Formula & Space group & Theory & Incompressibility [GPa] & observed \\
\hline
Cd2In2Se5 & R3m & r2SCAN+U+rVV10 & 44 & - \\
cubic NiIr3Zn4 & Im-3m, No. 229 & DFT (r2SCAN) & 215 & - \\
wurtzite CdSe & P63mc, No. 186 & r2SCAN+rVV10 & 54 & bulk modulus 53 GPa (wurtzite) \\
tetragonal Li2Al7O2N6F & I-4m2, No. 119 & DFT (r2SCAN) & 144 & - \\